Crystal & Symmetry & System & Method & Remark & Result & experimental value \\
\hline
KCuTe & Cmcm & - & PBEsol & - & formation energy -0.40 eV/atom & - \\
ScAsSSe3 & P1 & - & PBEsol & doubtful & hole mass (harmonic mean over directions) 0.867 m_e & - \\
AgCu2Pt & I-4m2 & - & HSE06 & doubtful & mean Fermi velocity 10.12 10⁵ m/s & - \\
TaRhCoCu & F-43m & - & OFR2 & - & formation energy -0.24 eV/atom & - \\
BaZnGa2Mg & I-4m2 & keeping the BaZnGa2Al lattice & LDA & - & density of states within about 0.2 eV of the Fermi level 0.445 states/eV per atom & - \\
Ca2Ta2O7 & Fd-3m & at 7.5 GPa & GAM & - & volume 12.7 Å³/atom & Ca2Ta2O7 (Fd-3m) at ambient pressure: volume = 12.67 Å³/atom (diffraction) \\
ZnPb3S3Se & R3m & - & r2SCAN & doubtful: the cell's symmetry or starting geometry may have kept it from a lower structure & calculated band gap 0.40 eV & - \\
FeIr2Rh & I-4m2 & under 2 GPa pressure & r2SCAN & - & change in volume -0.678 % & - \\
Sc2C & Pnnm & - & optB86b-vdW & - & density of states within about 0.2 eV of the Fermi level 1.026 states/eV per atom & - \\
Fr2CuAgTiS4 & C222 & +2% [010] uniaxial strain & rVV10 & - & volume 27.8 Å³/atom & - \\
quaternary Heusler MnCoNiSn & - & -0.5% equibiaxial strain in (001) & MACE-MPA-0 (machine-learned potential) & - & lowest optical phonon at the zone centre (negative if imaginary) 169.2 cm⁻¹ & - \\
MnSb2 & I4/mcm & - & r2SCAN & without LO-TO splitting & highest zone-center phonon 188 cm-1 & - \\
In2B2AsSb3 & P-4m2 & - & MS1 & - & density of states within about 0.2 eV of the Fermi level 0.066 states/eV per atom & - \\
Lu3NbO7 & Cmcm & - & B3LYP & - & calculated band gap 4.63 eV & Lu3NbO7 (alloy, Fm-3m): band gap = 3.8 eV (absorption edge in optical transmission) \\
Pb4GeSe3Te2 & R3m & - & optB88-vdW & doubtful: it includes the strain energy of another functional's geometry & formation energy -0.44 eV/atom & - \\
Sn2TeSe6 & P-31m & - & LDA & - & highest zone-centre vibration of the computed cell 239.4 cm⁻¹ & - \\
Rb4SnPbAs4 & I222 & - & PET-OMat-S (machine-learned potential) & - & formation energy -0.34 eV/atom & - \\
KLiS & P-6m2 & - & PET-MAD-S 1.6+D3(BJ) (machine-learned potential) & - & formation energy -1.45 eV/atom & - \\
Fe2NiB2 & P2/m & - & HSE06 & - & volume 9.1 Å³/atom & - \\
YLaSi2 & Pmc21 & keeping the CaLaSi2 lattice & r2SCAN & - & mean distance to the nearest neighbour 2.809 Å; mean distance from the Y site to its 7 nearest neighbours 3.155 Å & - \\
YSc4GaN6 & Pmmm & - & PET-OMAD-S+D3(BJ) (machine-learned potential) & - & formation energy -1.80 eV/atom & - \\
CuAl3P2S2 & P-4m2 & - & PBEsol & - & formation energy -0.70 eV/atom & - \\
Cu2ZnSiS2Se2 & Fmm2 & -2% equibiaxial strain in (001) & MACE-MPA-0 (machine-learned potential) & - & volume 19.8 Å³/atom & - \\
MnP-type ZrTe & - & - & MACE-MPA-0 (machine-learned potential) & - & volume 24.5 Å³/atom & volume = 24.20 Å³/atom (293 K, diffraction) \\